Simulation summary

| compound | space group | theory | remark | result | experiment |
|---|---|---|---|---|---|
| wurtzite InN | P63mc | DFT-PBE | doubtful | elastic stiffness constant C44 46.29 GPa; νH 0.313; hardness (Vickers, empirical estimate) 7.889 GPa; polycrystalline P-wave velocity 5.357 km/s; speed of sound (shear waves, polycrystal) 2.794 km/s; Debye temperature from elastic constants 369.5 K | Vickers hardness = 11.2 GPa, Debye temperature = 660 K (calorimetric, fit over narrow temperature range, heat capacity Debye fit); InN (P63mc): C44 = 55 GPa (film, grazing-incidence inelastic x-ray scattering) |
| ordered HgSe0.5Te0.5 | P3m1 | DFT (LDA) | doubtful | elastic stiffness constant C44 11.61 GPa; νH 0.380; polycrystalline P-wave velocity 2.884 km/s; speed of sound (shear waves, polycrystal) 1.268 km/s; Debye temperature from elastic constants 135.6 K | - |
| face-centered cubic gold | - | PBE+rVV10L | - | elastic stiffness constant C44 31.17 GPa; νH 0.434; polycrystalline P-wave velocity 3.123 km/s; speed of sound (shear waves, polycrystal) 1.068 km/s; Debye temperature from elastic constants 138.9 K | C44 = 42.3 GPa, Poisson's ratio = 0.44 (polycrystal, 295 K), longitudinal speed of sound = 3.24 km/s (approximate), transverse speed of sound = 1.2 km/s (approximate), Debye temperature = 170 K (approximate) |
| Ba3ZrOsO7 | I4mm | SevenNet-0 (machine-learned potential) | - | elastic stiffness constant C44 37.43 GPa; νH 0.308; polycrystalline P-wave velocity 4.953 km/s; speed of sound (shear waves, polycrystal) 2.607 km/s; Debye temperature from elastic constants 345.2 K | - |
| ordered In0.25Ga0.75As | P-4m2 | PET-OMat-S+D3(BJ) (machine-learned potential) | - | elastic stiffness constant C44 43.35 GPa; νH 0.280; hardness (Vickers, empirical estimate) 4.951 GPa; polycrystalline P-wave velocity 4.484 km/s; speed of sound (shear waves, polycrystal) 2.481 km/s; Debye temperature from elastic constants 284.1 K | - |
| Hf2Si3C5 | P3m1 | PET-OMAD-S+D3(BJ) (machine-learned potential) | - | elastic stiffness constant C44 8.47 GPa; νH 0.379 | - |
| V2RuCoSi2 | R-3m | SevenNet-0 (machine-learned potential) | - | elastic stiffness constant C44 75.62 GPa | - |
| niobium monophosphide | I41md | DFT (LDA) | - | elastic stiffness constant C44 113.3 GPa; νH 0.266; polycrystalline P-wave velocity 7.383 km/s; speed of sound (shear waves, polycrystal) 4.167 km/s; Debye temperature from elastic constants 556.3 K | C44 = 109 GPa (tetragonal non-centrosymmetric, single crystal, 77 K, ultrasound pulse-echo) |
| ordered HgS0.5Se0.5 | P3m1 | DFT-PBEsol | - | elastic stiffness constant C44 12.19 GPa; νH 0.378; polycrystalline P-wave velocity 3.083 km/s; speed of sound (shear waves, polycrystal) 1.368 km/s; Debye temperature from elastic constants 152.7 K | - |
| Al2RuFeO6 | R3 | PET-OMat-S (machine-learned potential) | - | elastic stiffness constant C44 85.46 GPa; νH 0.287; polycrystalline P-wave velocity 7.608 km/s; speed of sound (shear waves, polycrystal) 4.159 km/s; Debye temperature from elastic constants 643.8 K | - |
| norsethite BaMgC2O6 | R-3m | MACE-MPA-0 (machine-learned potential) | - | elastic stiffness constant C44 18.34 GPa; νH 0.295; polycrystalline P-wave velocity 5.512 km/s; speed of sound (shear waves, polycrystal) 2.970 km/s; Debye temperature from elastic constants 422.3 K | - |
| face-centered cubic iridium | - | DFT-r2SCAN | - | elastic stiffness constant C44 275.9 GPa; melting point 2387 K; νH 0.241; polycrystalline P-wave velocity 5.582 km/s; speed of sound (shear waves, polycrystal) 3.260 km/s; Debye temperature from elastic constants 443.5 K | C44 = 262 GPa (fcc), melting point = 2454 °C (fcc), Poisson's ratio = 0.26, longitudinal speed of sound = 5.38 km/s (298 K), transverse speed of sound = 3.14 km/s (cubic, 0 K), Debye temperature = 425 K (fcc, 0 K) |
| BaCoCO2 | P4/mmm | CHGNet 0.3.0 (machine-learned potential) | - | elastic stiffness constant C44 48.72 GPa; νH 0.301; polycrystalline P-wave velocity 5.732 km/s; speed of sound (shear waves, polycrystal) 3.057 km/s; Debye temperature from elastic constants 430.9 K | - |
| HgSnBi2 | R3m | PET-MAD-S 1.6 (machine-learned potential) | - | elastic stiffness constant C44 5.69 GPa; νH 0.392; polycrystalline P-wave velocity 2.478 km/s; speed of sound (shear waves, polycrystal) 1.043 km/s; Debye temperature from elastic constants 104.0 K | - |
| CaF2-type nickel disilicide | - | DFT (LDA) | - | elastic stiffness constant C44 79.04 GPa | - |
| Hg3S2Se | I-4m2 | DFT-PBEsol | doubtful | elastic stiffness constant C44 21.53 GPa; νH 0.384; polycrystalline P-wave velocity 3.134 km/s; speed of sound (shear waves, polycrystal) 1.360 km/s; Debye temperature from elastic constants 153.1 K | - |
| scandium orthoaluminate | R32 | SevenNet-l3i5 (machine-learned potential) | - | elastic stiffness constant C44 90.81 GPa | - |
| elemental selenium | P3121 | PET-MAD-S 1.6+D3(BJ) (machine-learned potential) | doubtful: it relaxed to a cell whose proportions differ from the given one's by over 8% | elastic stiffness constant C44 15.14 GPa; νH 0.239 | C44 = 18.3 GPa (single crystal), Poisson's ratio = 0.27 (from measured elastic constants, ultrasonic) |
| Cs2AuSbCl6 | P4/mmm | PET-MAD-S 1.6 (machine-learned potential) | - | elastic stiffness constant C44 6.60 GPa | - |
| Y2ScGaN4 | R3m | MACE-MPA-0 (machine-learned potential) | - | elastic stiffness constant C44 80.50 GPa; νH 0.297; polycrystalline P-wave velocity 7.014 km/s; speed of sound (shear waves, polycrystal) 3.767 km/s; Debye temperature from elastic constants 537.6 K | - |
| Sc2InAlN4 | R-3m | PET-OMat-S+D3(BJ) (machine-learned potential) | - | elastic stiffness constant C44 103.7 GPa; νH 0.252; polycrystalline P-wave velocity 8.119 km/s; speed of sound (shear waves, polycrystal) 4.675 km/s; Debye temperature from elastic constants 698.3 K | - |
| InGa3N2Sb2 | R3m | PET-MAD-S 1.6 (machine-learned potential) | - | elastic stiffness constant C44 27.74 GPa; νH 0.359; polycrystalline P-wave velocity 4.103 km/s; speed of sound (shear waves, polycrystal) 1.927 km/s; Debye temperature from elastic constants 236.0 K | - |
| wurtzite indium monoantimonide | P63mc | DFT-PBE | doubtful | elastic stiffness constant C44 15.32 GPa; νH 0.285; hardness (Vickers, empirical estimate) 2.765 GPa; polycrystalline P-wave velocity 3.364 km/s; speed of sound (shear waves, polycrystal) 1.845 km/s; Debye temperature from elastic constants 184.6 K | InSb (F-43m): Poisson's ratio = 0.298 (isotropic average of measured elastic constants), longitudinal speed of sound = 3.7 km/s, transverse speed of sound = 1.91 km/s (293 K); InSb (phase not stated): Debye temperature = 205 K (listed as high-temperature value); InSb (zincblende, F-43m): Knoop hardness = 223 kgf/mm² (300 K) |
| B3InP4 | P-4m2 | MACE-MPA-0 (machine-learned potential) | - | elastic stiffness constant C44 33.40 GPa; νH 0.329; hardness (Vickers, empirical estimate) 6.269 GPa; polycrystalline P-wave velocity 6.456 km/s; speed of sound (shear waves, polycrystal) 3.259 km/s; Debye temperature from elastic constants 447.2 K | - |